First-principles data

| crystal | symmetry | case | theory | remark | result | measured |
|---|---|---|---|---|---|---|
| tetragonal TiCo₂Al intermetallic | P4/mmm | - | DFT-PBE | - | DOS within ~0.4 eV of E_F 0.583 states/eV per atom; near-E_F spin polarization 34.10 %; largest local spin magnetic moment μ_spin 0.537 μ_B | TiCo2Al (Fm-3m): ordered moment = 0.35 μB (for Co) |
| Ga₂TeSe | - | free-standing 2D crystal | DFT (LDA) | doubtful | E_vac − E_VBM 5.14 eV | - |
| monoclinic yttrium scandium tantalum oxide YScTa₂O₈ | P2 | F dopant on an O site (F_{O}) (next to 1 Ta), 1/16 substitution | DFT-PBE | - | M_tot per cell 1 μ_B; largest local spin magnetic moment μ_spin 0.449 μ_B | - |
| orthorhombic zirconium titanium silicide ZrTiSi₄ | F222 | (110)-oriented surface, thickness t = 8.6 Å | DFT-PBE | - | avg. NN distance r_NN 2.546 Å; film thickness (nucleus to nucleus) 7.733 Å; shortest interatomic distance 2.453 Å | - |
| Hf2TiSiO8 | Pm | - | PBE+U | doubtful: it includes the strain energy of another functional's geometry | mixing enthalpy with respect to P21/m HfTiO₄ and P21/m HfSiO₄ 53.07 meV per atom | - |
| cubic scandium manganese selenide Sc₂MnSe₄ | Fd-3m | neutral Se-site vacancy (V_{Se}), supercell size: 28 atoms, reference: pure elements | MACE-MPA-0 (machine-learned potential) | - | E_form 2.94 eV | - |
| tetragonal palladium thallium arsenide Pd₅TlAs | P4/mmm | neutral antisite Tl on the Pd sublattice (Tl_{Pd}) (12-fold site), supercell size: 28 atoms, reference: pure elements | DFT (LDA) | doubtful: it includes the strain energy of another functional's geometry | E_form 1.22 eV | - |
| rhombohedral NiFe intermetallic | R-3m | (11-20)-oriented surface, thickness t = 4.9 Å | DFT-PBEsol | - | avg. NN distance r_NN 2.394 Å; film thickness (nucleus to nucleus) 3.626 Å; shortest interatomic distance 2.369 Å | - |
| orthorhombic NbSn₂ intermetallic | Fddd | - | r2SCAN+rVV10 | - | DOS within ~0.4 eV of E_F 0.502 states/eV per atom | - |
| cubic calcium zinc oxide Ca₃ZnO₄ | P-43m | - | MACE-MPA-0 (machine-learned potential) | - | shear modulus (VRH average) 23.05 GPa; Young's modulus E in the Hill approximation 62.62 GPa; C11 91.14 GPa; C12 64.73 GPa; C44 33.48 GPa; Γ-point frequency of the computational cell's topmost phonon branch 428.0 1/cm | - |
| rhombohedral Sn₃Se₅S | R3 | - | DFT (LDA) | - | electron effective mass m* 0.26 m₀ | - |
| monoclinic Bi₂Sb₂STe₅ | Cm | - | rVV10 | - | a 7.592 Å; lattice parameter b 4.375 Å; unit-cell edge length c 20.25 Å | - |
| NbSiC2 | P3m1 | Zr substituting for Nb, 1 in 9 | DFT-PBEsol | - | energy of substitution -0.46 eV | - |
| tetragonal indium gallium nitride InGaN₂ | I-42d | Cd dopant on a Ga site (Cd_{Ga}), 1/8 substitution | DFT-HSE06 | - | calculated ε(lowest unoccupied) − ε(highest occupied) 0.000 eV; largest local spin magnetic moment μ_spin 0.182 μ_B | - |
| tetragonal CrTiCN | P4/mmm | - | DFT (LDA) | not the ground state | atomic volume 8.8 Å³/atom | - |
| hexagonal Be₂YN₂Br | P-6m2 | Te dopant on a Br site (Te_{Br}), 1/4 substitution | DFT-r2SCAN | - | energy of substitution 1.54 eV | - |
| rhombohedral TaSiC₂ | R3m | (11-20)-oriented surface, thickness t = 4.8 Å | DFT-PBE | - | workfunction 4.43 eV | - |
| monoclinic NiCu₄Al₅ intermetallic | Cm | (010)-oriented surface, thickness t = 6.1 Å | MACE-MPA-0 (machine-learned potential) | - | surface energy 1.31 J/m² | - |
| monoclinic zirconium tin selenide ZrSnSe₄ | P2/m | free-standing 2D crystal, layer number N = 1 | PBE+D3(BJ) | - | DOS within ~0.2 eV of E_F 0.214 states/eV per atom | - |
| Pt4GeSi | C2/m | (010) surface, 8.0 Å film | DFT-r2SCAN | - | workfunction 5.10 eV | - |
| rhombohedral TlBiSe₂ (thallium bismuth selenide) | R-3m | (11-20)-oriented surface, thickness t = 10.8 Å | HSE03 | - | calculated bandgap energy 0.36 eV | - |
| monoclinic In₅GaPSb₂As₃ | Cm | - | WC | - | mixing enthalpy with respect to Cm In₅GaPSb₅ and Cm In₅GaPAs₅ 9.608 meV per atom | - |
| monoclinic niobium vanadium oxide NbVO₅ | Cm | (010)-oriented surface, thickness t = 3.7 Å | DFT-PBEsol | - | surface energy 0.53 J/m² | - |
| cubic ReTe₂ (rhenium ditelluride) | Pa-3 | (110)-oriented surface, thickness t = 9.2 Å | DFT-PBEsol | - | avg. NN distance r_NN 2.608 Å; film thickness (nucleus to nucleus) 8.442 Å; shortest interatomic distance 2.531 Å | - |
| NbSe2 | P63/mmc | - | DFT (LDA) | - | DOS within ~0.2 eV of E_F 0.832 states/eV per atom | - |
| LuSc2N3 | Immm | (010) surface, 9.2 Å film | DFT-PBE | - | avg. NN distance r_NN 2.228 Å; film thickness (nucleus to nucleus) 6.913 Å; shortest interatomic distance 2.209 Å | - |
| C40 niobium disilicide | P6₂22 | (0001)-oriented surface, thickness t = 4.4 Å | DFT (LDA) | doubtful: it includes the strain energy of another functional's geometry | surface energy 2.41 J/m² | - |
| HfTi4N5 | R-3m | C substituting for N (site 2 of 3), 1 in 20 | DFT-PBEsol | - | a 3.028 Å; unit-cell edge length c 36.90 Å; average bond length at the dopant site (6 nearest neighbors) 2.157 Å; ΔV_atom/V_atom 0.356 % | - |
| HfTeS2 | P21/m | - | optB88-vdW | doubtful: the k-mesh, or the interpolation on it, may be too coarse | DOS within ~0.2 eV of E_F 0.053 states/eV per atom | - |
| LT-TiPtGe | - | (110)-oriented surface, thickness t = 8.4 Å | optB88-vdW | doubtful: it includes the strain energy of another functional's geometry | surface energy 2.06 J/m² | - |
| monoclinic NbWS₃Se | C2/m | free-standing 2D crystal, thickness of 2 layers | PBE+D3(BJ) | - | avg. NN distance r_NN 2.444 Å; z_max − z_min of the atomic positions 9.363 Å; mean spacing of neighbouring layers 6.205 Å | - |
| Sn2GeSiO8 | Cmm2 | - | DFT-PBE | doubtful: it includes the strain energy of another functional's geometry | ΔH_f -1.78 eV per atom | - |